the (110) Ir4Co surface (I4/m) (4.2-Å-thick slab) was studied in DFT (LDA), where its work function φ equals 4.9 eV.
Substitutional Na on the Ge site (Na_Ge) in iron digermanide (FeGe2) (I4/mcm) (1 out of 16) was studied in r2SCAN+rVV10 (remark: doubtful: it includes the strain energy of another functional's geometry), where its substitution energy equals 0.6 eV.
A neutral interstitial C atom (C_i) in Rh3Zn (P63/mmc) (supercell size: 24 atoms) was studied in DFT-HSE06, where its near-Fermi-level density of states (DOS, window half-width ≈ 0.4 eV) equals 0.544 states/eV per atom.
Within r2SCAN+SOC, neutral interstitial Ag (Ag_i) in Au5Ag4 (I4/mmm) (supercell size: 27 atoms, chemical potential limit: Au-rich) is found to have a formation enthalpy of 5.1 eV.
Within DFT-PBEsol, the (100) Ti2Pt2Pd surface (P4/mbm) (14.6-Å-thick slab) is found to have a surface energy σ of 2.0 J m-2.
Ge substituting for O in anatase TiO2 (I41/amd) (1 in 20) was studied in ωB97X, where its calculated energy separation between the highest filled and lowest empty states equals 5.512 eV.
the (010) ordered In0.4Al0.6As surface (Cm) (8.3-Å-thick slab) was studied in mBEEF, where its E_vac − E_CBM equals 4.1 eV.
VMnCo2 (Fm-3m) was studied in DFT-PBEsol, where its near-Fermi-level density of states (DOS, window half-width ≈ 0.4 eV) equals 0.882 states/eV per atom, its spin polarization ratio near the Fermi energy equals 28.37 % and its max. atomic spin moment m_s equals 2.945 μ_B.
Within optB86b-vdW, ordered Sn0.6Si0.2Ge0.2 (Imma) (remark: doubtful: it includes the strain energy of another functional's geometry) is found to have an energy of mixing ΔE_mix (reference states: Sn3Si2 and Sn3Ge2, both in space group Imma) of 6.748 meV atom⁻¹.
Within DFT-HSE06, Sc4FeGa (C2/c) is found to have a near-Fermi-level density of states (DOS, window half-width ≈ 0.4 eV) of 0.662 states/eV per atom.
CoAuIn3 (P3m1) was studied in PET-OMat-S (machine-learned potential), where its lowest optical-branch frequency at the BZ center (negative for an imaginary mode) equals 58.39 cm-1.
the (100) MgCo2B2 surface (I4/mmm) (6.9-Å-thick slab) was studied in DFT-PBEsol, where its surface energy σ equals 2.8 J m-2.
Measurements on BaAgP (P63/mmc) find a volume of 25.76 Å³/atom (diffraction). Within SevenNet-l3i5 (machine-learned potential), BaAgP (P63/mmc) is found to have a cell volume per atom of 27 Å^3/atom.
Within HSE12s, Ca2Pt4Zn3Ga (P-4m2) is found to have a near-Fermi-level density of states (DOS, window half-width ≈ 0.4 eV) of 0.271 states/eV per atom.
Substitutional Ti on the Sc site (Ti_Sc) in Ba2Sc2O5 (P4/mmm) (1 out of 8) was studied in optB88-vdW+U (remark: doubtful), where its M_tot per cell equals 0.178 μ_B and its max. atomic spin moment m_s equals 0.018 μ_B.
As measured, ZrV2 (Fd-3m) has a volume of 17.09 Å³/atom (diffraction). C14 ZrV2 was studied in DFT-r2SCAN, where its cell volume per atom equals 16 Å^3/atom.
Neutral antisite Co on the Zr sublattice (Co_Zr) in Hf2Zr2Co2In5 (P2/m) (pure-element reservoirs, 33-atom supercell) was studied in DFT-HSE06 (remark: doubtful: it includes the strain energy of another functional's geometry), where its formation enthalpy equals -0.1 eV.
Within DFT-r2SCAN, neutral interstitial Ag (Ag_i) in Sr2Ag4In3Al (P-4m2) (supercell size: 30 atoms) (remark: doubtful: the result may have an error that comes from the set-up or the analysis) is found to have a max. displacement of host atoms of 2.290 Å.
Within DFT-r2SCAN, InAu2Bi (Pm) is found to have a lattice parameter a of 4.108 Å, a b of 4.109 Å and a cell length c of 5.725 Å.
Within DFT-r2SCAN, the (001) Zr5Te4 surface (I4/m) (7.6-Å-thick slab) is found to have a work function φ of 3.6 eV.
Within DFT-PBEsol, substitutional Se on the S site (Se_S) (site 2 of 2) in Ag2ZnSnS3Te (P1) (1 out of 15) is found to have a calculated energy separation between the highest filled and lowest empty states of 0.000 eV.
Ag4Zn2SnSiO8 (P1) was studied in DFT-r2SCAN, where its energy of mixing ΔE_mix (reference states: Ag2ZnSiO4 and Ag2ZnSnO4, both in space group Pc) equals 6.006 meV atom⁻¹.
Within DFT-r2SCAN, the (0001) surface of NbMo3 (R-3m) (3.7 Å film) is found to have a surface energy σ of 3.0 J m-2.
the (100) Fe2Co5Si surface (Pbam) (9.6-Å-thick slab) was studied in PET-OMat-S (machine-learned potential), where its surface energy σ equals 2.5 J m-2.
Within DFT (LDA), neutral interstitial N (N_i) in Sc2SnN (P63/mmc) (supercell size: 32 atoms) is found to have a near-Fermi-level density of states (DOS, window half-width ≈ 0.4 eV) of 0.355 states/eV per atom.
A (10-10) slab of Sc3Ru2Ir (t_film ≈ 8 Å, surface ∥ parent {211}_cubic, outermost Ir → Co) was studied in DFT-PBEsol, where its near-Fermi-level density of states (DOS, window half-width ≈ 0.2 eV) equals 0.810 states/eV per atom, its spin polarization ratio near the Fermi energy equals -18.17 % and its max. atomic spin moment m_s equals 0.603 μ_B.
Within DFT-HSE06, the (11-20) UPt surface (R-3m) (4.3-Å-thick slab) is found to have a work function φ of 3.9 eV.
Neutral antisite Sc on the Cu sublattice (Sc_Cu) in Sc4IrNiCu2 (R-3m) (pure-element reservoirs, 32-atom supercell) was studied in r2SCAN+SOC (remark: doubtful: it includes the strain energy of another functional's geometry), where its formation enthalpy equals 1.5 eV.
Within optPBE-vdW, MnP-type NiSi (Pnma) is found to have a near-Fermi-level density of states (DOS, window half-width ≈ 0.4 eV) of 0.284 states/eV per atom.
Within DFT-HSE06, the (11-20) InAlBP3 surface (P3m1) (3.7-Å-thick slab) is found to have a mean nearest-neighbour (NN) spacing of 2.128 Å, a slab thickness d between the centres of the outermost atoms of 2.810 Å and a minimum atomic pair distance r_min of 1.866 Å.
Within PET-OMat-S (machine-learned potential), Pt3AuPd2Cu6 (I4mm) is found to have a cell volume per atom of 14 Å^3/atom.
AuCoF6 (P-1) was studied in PBEsol+DMFT, where its largest long-lived d-shell local moment in the paramagnetic state equals 3.774 μ_B and its max. instantaneous d moment equals 3.802 μ_B.